{"compound": "chalcopyrite CdGeP2", "system": "Te atom occupying a Cd lattice site (Te_{Cd}), 1 out of 10", "method": "DFT (PBEsol)", "calculated maximum bandgap in the neighbourhood of the Fermi energy [eV]": 0.667, "calculated ε(lowest unoccupied) − ε(highest occupied) [eV]": 0.667, "experiment": "undoped CdGeP2 (chalcopyrite, I-42d): band gap 1.8 eV (298 K)"}
{"compound": "SrNiTeO6", "space_group": "P312", "system": "neutral H interstitial, 27-atom cell", "method": "optB86b-vdW", "remark": "doubtful", "calculated maximum bandgap in the neighbourhood of the Fermi energy [eV]": 0.411}
{"compound": "cubic Ag3PSe4", "space_group": "P-43n, No. 218", "system": "Mo atom occupying a P lattice site (Mo_{P}), 1 out of 4", "method": "hybrid DFT (HSE06)", "remark": "doubtful: a hybrid seldom loses a moment, so this one has probably kept a false state from its start", "calculated maximum bandgap in the neighbourhood of the Fermi energy [eV]": 0.664, "calculated ε(lowest unoccupied) − ε(highest occupied) [eV]": 0.000, "net magnetic moment of the simulation cell (spin only) [μ_B]": 0.000, "largest local spin magnetic moment μ_spin [μ_B]": 0.000}
{"compound": "rhombohedral SrPdBi2O6", "space_group": "R3, No. 146", "system": "Si atom occupying a Bi lattice site (Si_{Bi}) (site 2 of 2), 1 out of 8", "method": "SCAN+rVV10", "calculated maximum bandgap in the neighbourhood of the Fermi energy [eV]": 0.743, "calculated ε(lowest unoccupied) − ε(highest occupied) [eV]": 0.064}
{"compound": "MgCd2Zn3Te6", "space_group": "Cm", "method": "r2SCAN0", "calculated maximum bandgap in the neighbourhood of the Fermi energy [eV]": 2.913, "calculated ε(lowest unoccupied) − ε(highest occupied) [eV]": 2.913}
{"compound": "rhombohedral Y2Sc4InN7", "space_group": "R-3m, No. 166", "system": "Lu atom occupying a Sc lattice site (Lu_{Sc}) (site 2 of 2), 1 out of 12", "method": "DD-RSH-CAM", "calculated maximum bandgap in the neighbourhood of the Fermi energy [eV]": 1.464, "calculated ε(lowest unoccupied) − ε(highest occupied) [eV]": 1.464}
{"compound": "monoclinic Y2OS2", "space_group": "P21/c, No. 14", "system": "As atom occupying a S lattice site (As_{S}) (5-fold site), 1 out of 16", "method": "hybrid DFT (HSE06)", "calculated maximum bandgap in the neighbourhood of the Fermi energy [eV]": 1.504, "calculated ε(lowest unoccupied) − ε(highest occupied) [eV]": 1.340, "net magnetic moment of the simulation cell (spin only) [μ_B]": 1, "largest local spin magnetic moment μ_spin [μ_B]": 0.316}
{"compound": "rhombohedral Cu3P2O8", "space_group": "R3, No. 146", "system": "Sb atom occupying a P lattice site (Sb_{P}) (site 2 of 2), 1 out of 4", "method": "DFT (r2SCAN)", "remark": "not the ground state", "calculated maximum bandgap in the neighbourhood of the Fermi energy [eV]": 1.748, "calculated ε(lowest unoccupied) − ε(highest occupied) [eV]": 0.814}
{"compound": "tetragonal BaGaAlS4", "space_group": "P4/nbm, No. 125", "system": "neutral Ga-on-Al antisite (Ga_{Al}), supercell size: 28 atoms", "method": "DD-RSH-CAM", "calculated maximum bandgap in the neighbourhood of the Fermi energy [eV]": 4.696, "calculated ε(lowest unoccupied) − ε(highest occupied) [eV]": 4.696}
{"compound": "cubic Ra2LuSbO6", "space_group": "Fm-3m, No. 225", "method": "SOGGA", "calculated maximum bandgap in the neighbourhood of the Fermi energy [eV]": 3.236, "calculated ε(lowest unoccupied) − ε(highest occupied) [eV]": 3.236}
{"compound": "scheelite-type YVO4", "space_group": "I41/a, No. 88", "system": "Au atom occupying a vanadium lattice site (Au_{V}), 1 out of 4", "method": "DD-r2SCANH", "remark": "doubtful", "calculated maximum bandgap in the neighbourhood of the Fermi energy [eV]": 1.875, "experiment": "undoped YVO4 (I41/amd): band gap 3.7 eV (phosphor host, Eu activated)"}
{"compound": "ZnN6", "space_group": "P1", "system": "Ge substituting for Zn, 1 in 4", "method": "PBEsol+U", "calculated maximum bandgap in the neighbourhood of the Fermi energy [eV]": 3.054, "calculated ε(lowest unoccupied) − ε(highest occupied) [eV]": 3.054}
{"compound": "K2SiAs2", "space_group": "Ibam", "method": "optB86b-vdW", "calculated maximum bandgap in the neighbourhood of the Fermi energy [eV]": 1.005, "calculated ε(lowest unoccupied) − ε(highest occupied) [eV]": 1.005}
{"compound": "monoclinic wolframite ScNbO4", "system": "Mo atom occupying a Sc lattice site (Mo_{Sc}), 1 out of 4", "method": "DFT (PBEsol)", "remark": "doubtful", "calculated maximum bandgap in the neighbourhood of the Fermi energy [eV]": 2.322, "experiment": "ScNbO4 (P2/c): optical gap 4.8 eV (from a fit with excitons, not a Tauc plot, at room temperature, by diffuse reflectance, on a powder)"}
{"compound": "rhombohedral LaZnSbS", "space_group": "R-3m, No. 166", "method": "hybrid DFT (HSE06)", "calculated maximum bandgap in the neighbourhood of the Fermi energy [eV]": 0.351, "calculated ε(lowest unoccupied) − ε(highest occupied) [eV]": 0.351}
{"compound": "NiBi2F8", "system": "neutral Bi monovacancy (V_{Bi}) in a sheet, supercell size: 33 atoms", "method": "hybrid DFT (HSE06)", "remark": "doubtful: the cell isn't fully relaxed", "calculated maximum bandgap in the neighbourhood of the Fermi energy [eV]": 2.039, "calculated ε(lowest unoccupied) − ε(highest occupied) [eV]": 2.039, "net magnetic moment of the simulation cell (spin only) [μ_B]": 5, "largest local spin magnetic moment μ_spin [μ_B]": 1.775}
{"compound": "trigonal ZrPtS3Se", "space_group": "P3m1, No. 156", "method": "r2SCANh", "calculated maximum bandgap in the neighbourhood of the Fermi energy [eV]": 0.960, "calculated ε(lowest unoccupied) − ε(highest occupied) [eV]": 0.960}
{"compound": "trigonal Cd2ZnS2Se", "space_group": "P3m1, No. 156", "method": "HSE06@PBE", "calculated maximum bandgap in the neighbourhood of the Fermi energy [eV]": 1.513, "calculated ε(lowest unoccupied) − ε(highest occupied) [eV]": 1.513}
{"compound": "monoclinic BaYBSe4", "space_group": "P21/m, No. 11", "system": "Sr atom occupying a Ba lattice site (Sr_{Ba}), 1 out of 8", "method": "DFT (PBEsol)", "calculated maximum bandgap in the neighbourhood of the Fermi energy [eV]": 1.181, "calculated ε(lowest unoccupied) − ε(highest occupied) [eV]": 1.181}
{"compound": "rhombohedral ScIn2Ga2N5", "space_group": "R3m, No. 160", "system": "Cd atom occupying a Ga lattice site (Cd_{Ga}) (site 1 of 2), 1 out of 6", "method": "DFT (PBEsol)", "remark": "doubtful: the moment doesn't fit the electron count, so bands are partly filled on this k-mesh", "calculated maximum bandgap in the neighbourhood of the Fermi energy [eV]": 0.590, "calculated ε(lowest unoccupied) − ε(highest occupied) [eV]": 0.000}
{"compound": "ZrSnS3Se", "space_group": "Imm2", "system": "neutral Se vacancy, 24-atom cell", "method": "DFT (r2SCAN)", "calculated maximum bandgap in the neighbourhood of the Fermi energy [eV]": 0.339, "calculated ε(lowest unoccupied) − ε(highest occupied) [eV]": 0.000}
{"compound": "rhombohedral MgHg2Zn2S5", "space_group": "R3m, No. 160", "method": "r2SCAN0", "calculated maximum bandgap in the neighbourhood of the Fermi energy [eV]": 2.606, "calculated ε(lowest unoccupied) − ε(highest occupied) [eV]": 2.606}
{"compound": "rhombohedral Mg3ZnSi2O8", "space_group": "R-3m, No. 166", "system": "N atom occupying an O lattice site (N_{O}) (3-fold site), 1 out of 16", "method": "r2SCANh", "calculated maximum bandgap in the neighbourhood of the Fermi energy [eV]": 2.506, "calculated ε(lowest unoccupied) − ε(highest occupied) [eV]": 1.575, "net magnetic moment of the simulation cell (spin only) [μ_B]": 1, "largest local spin magnetic moment μ_spin [μ_B]": 0.573}
{"compound": "α-PbBiVO5", "method": "hybrid DFT (HSE06)", "calculated maximum bandgap in the neighbourhood of the Fermi energy [eV]": 4.075, "calculated ε(lowest unoccupied) − ε(highest occupied) [eV]": 4.075}